First-principles data

| Crystal | Symmetry | Functional | Remark | Result | experiment |
|---|---|---|---|---|---|
| C13H9CuN3O3S2 | P-1 | DFT-HSE06 | - | calculated min. direct gap 2.68 eV | - |
| CsCuUSe3 | Cmcm | DFT-HSE06 | - | calculated min. direct gap 2.22 eV | - |
| SrCu2GeS4 | Pmn21 | DFT-HSE06 | - | calculated min. direct gap 2.49 eV; calculated band gap with SOC 2.42 eV | SrCu2GeS4 (trigonal): band gap = 2.8 eV |
| Cs3WF7 | P4/mbm | DFT-HSE06 | - | calculated min. direct gap 2.14 eV | - |
| Tl2UBr6 | P-1 | DFT-HSE06 | - | calculated min. direct gap 3.05 eV | - |
| CsRb2Np3O12 | R-3m | DFT-HSE06 | - | calculated min. direct gap 2.81 eV; calculated band gap with SOC 2.34 eV; calculated minimum direct band gap with spin-orbit coupling 2.34 eV | - |
| monoclinic rubidium dihydrogen phosphate | P21/c | DFT-HSE06 | - | calculated min. direct gap 7.13 eV; calculated band gap with SOC 7.13 eV | - |
| sodium orthothioborate (Na3BS3) | C2/c | DFT-HSE06 | - | calculated min. direct gap 3.76 eV; calculated band gap with SOC 3.64 eV | - |
| Cu2HgI5 | P1 | DFT-HSE06 | - | calculated min. direct gap 0.59 eV | - |
| Tl2CuPa2S6 | C2/m | DFT-HSE06 | - | calculated min. direct gap 0.99 eV | - |
| K2AuTaS4 | Fddd | DFT-HSE06 | - | calculated min. direct gap 3.13 eV; calculated band gap with SOC 3.04 eV; calculated minimum direct band gap with spin-orbit coupling 3.08 eV | - |
| KPdAlF6 | P312 | DFT-HSE06 | - | calculated min. direct gap 4.27 eV | - |
| Sr3AlSbO7 | I4mm | DFT-HSE06 | - | calculated min. direct gap 3.45 eV; calculated band gap with SOC 2.87 eV; calculated minimum direct band gap with spin-orbit coupling 3.44 eV | - |
| Rb2Ca2USe6 | C2/m | r2SCAN+rVV10 | - | calculated min. direct gap 1.00 eV; calculated band gap with SOC 0.85 eV | - |
| MgZn3S4 | I-42m | GW (G0W0 from r2SCAN) | - | calculated min. direct gap 4.10 eV; quasiparticle weight at the valence band maximum 0.78; quasiparticle weight at the conduction band minimum 0.82; calculated band gap with SOC 4.08 eV; calculated minimum direct band gap with spin-orbit coupling 4.08 eV | Zn0.75Mg0.25S (alloy, P63mc): band gap = 3.95 eV (film, 300 K, optical transmission) |
| KLiBaCl4 | P21/m | DFT-HSE06 | - | calculated min. direct gap 6.40 eV; calculated band gap with SOC 6.39 eV | - |
| La3ReO8 | Cmcm | DFT-r2SCAN | - | calculated min. direct gap 2.32 eV; calculated band gap with SOC 2.21 eV | - |
| Hf3Ni4Bi2Sb2 | I-42m | DFT-HSE06 | - | calculated min. direct gap 1.22 eV; calculated band gap with SOC 0.72 eV; calculated minimum direct band gap with spin-orbit coupling 1.10 eV | - |
| NaBeCrSe3 | Cmcm | DFT-HSE06 | - | calculated min. direct gap 1.74 eV | - |
| LiAlGeS4 | I-4 | DFT-HSE06 | - | calculated min. direct gap 4.21 eV; calculated band gap with SOC 3.82 eV | - |
| Ti3SIBr6 | P3m1 | DFT-HSE06 | - | calculated min. direct gap 2.14 eV; calculated band gap with SOC 1.90 eV | - |
| K8ZnTl10 | P4/nnc | DFT-r2SCAN | - | calculated min. direct gap 0.22 eV; calculated band gap with SOC 0.00 eV | - |
| InWO4 | Cmmm | r2SCAN+U | - | calculated min. direct gap 2.20 eV; calculated band gap with SOC 2.05 eV | - |
| TlInCl2 | P4mm | DFT-HSE06 | - | calculated min. direct gap 2.76 eV; calculated band gap with SOC 2.51 eV; calculated minimum direct band gap with spin-orbit coupling 2.51 eV | - |
| Ge2TeI2 | R-3m | DFT-HSE06 | - | calculated min. direct gap 1.64 eV; calculated band gap with SOC 1.38 eV; calculated minimum direct band gap with spin-orbit coupling 1.38 eV | - |
| Sc3GaS6 | Cmc21 | DFT-HSE06 | - | calculated min. direct gap 2.55 eV; calculated band gap with SOC 2.55 eV | - |
| CuAuIn2Te4 | I-4 | DFT-HSE06 | - | calculated min. direct gap 0.57 eV; calculated band gap with SOC 0.32 eV; calculated minimum direct band gap with spin-orbit coupling 0.32 eV | - |
| Li2Cu3(SeO3)2(SeO4)2 | C2/c | DFT-HSE06 | - | calculated min. direct gap 4.17 eV | - |
| Ba3CaRhO6 | R-3c | DFT-HSE06 | - | calculated min. direct gap 1.52 eV | - |
| Fr2MnTe2 | Ibam | r2SCAN+rVV10 | - | calculated min. direct gap 2.40 eV; calculated band gap with SOC 2.10 eV | - |
| CsPrSiTe4 | P21/m | r2SCAN+rVV10 | 4f levels left out | calculated min. direct gap 1.41 eV; calculated band gap with SOC 1.10 eV; calculated minimum direct band gap with spin-orbit coupling 1.26 eV | - |
| Li5V7O12 | P1 | r2SCAN+U | - | calculated min. direct gap 0.54 eV | - |